InAlSb2 (space group I-42d) / AMSET without the carriers' screening of phonons (r²SCAN's bands fitted to HSE06's, with spin-orbit coupling) / AMSET thermopower at n = 10¹⁹ cm⁻³ and T = 900 K: -318 uV/K / polar optical phonon scattering rate of electrons in the pure crystal at 900 K: 28.2 per ps
YZnGe (space group P63/mmc), (10-13) surface / r²SCAN+rVV10 / γ_surf: 1.51 J/m^2
RuAl3(001) slab (space group P42/mnm, No. 136) / r²SCAN (remark: may be polar) / γ_surf: 1.96 J/m^2
Rb2TiCl4F2 (space group C2/m) / r²SCANh (remark: without LO-TO splitting) / maximum zone-center phonon frequency (no LO-TO splitting): 622 cm-1
In2Pb3Bi2 (space group Pnnm, No. 58) / r²SCAN+rVV10 / calculated bandgap: 0.00 eV
CuAsTe (space group Pnma, No. 62) / vdW-DF3-opt2 / cell volume per atom: 24.9 Å^3/atom
NaMo6Se8 (space group R-3) / GGA-PBEsol / rigidity modulus: 15 GPa / elastic modulus: 41 GPa
BaRhBi (space group C2/m), gap: HSE06, wavelength: 193, period: 100, width: 30, height: 150 / Meep, on r²SCAN / wire-grid polarizer extinction ratio at 193 nm: 18.3 dB / wire-grid polarizer transmittance at 193 nm: 28 %
SrGa2Te4 (space group Cccm, No. 66) / HSE / calculated direct band gap: 1.24 eV [expt.: SrGa2Te4 (I4/mcm): band gap = 0.93 eV (powder, 295 K, diffuse reflectance)]
CuAlTe2 (space group I-42d, No. 122), temperature: 300, mass of: Cu, mass: 27.0 / Boltzmann equation in r²SCAN, with Cu's mass set to 27 / Tr(κph)/3 at T = 300 K from the phonon Boltzmann equation at the r2SCAN level, with one atomic species assigned a different mass: 25.77 W m⁻¹ K⁻¹ / lattice thermal conductivity along the most conductive direction at 300 K (BTE, r2SCAN, atomic mass of one element changed): 26.15 W m⁻¹ K⁻¹ / lowest directional κL at 300 K (r2SCAN, phonon BTE, mass of one element altered): 25.00 W m⁻¹ K⁻¹ / κ_lat anisotropy ratio (max/min) at 300 K from the r2SCAN phonon BTE with mass substitution on a single element: 1.05 / direction-averaged κL at 300 K without isotope scattering (r2SCAN phonon BTE, modified atomic mass for one element): 27.03 W m⁻¹ K⁻¹ / average phonon linewidth-to-frequency ratio at 300 K from the r2SCAN Boltzmann transport equation with the mass of one element modified: 1.39 %
ordered Hg0.2Cd0.8Te (space group R3m, No. 160) / r²SCAN+rVV10 / maximum directional lattice thermal conductivity at 300 K from the Boltzmann transport equation with r2SCAN: 1.55 W m⁻¹ K⁻¹
AcPtAl (space group Pnma, No. 62) / r²SCAN / net magnetic moment μ: 0.00 μB/atom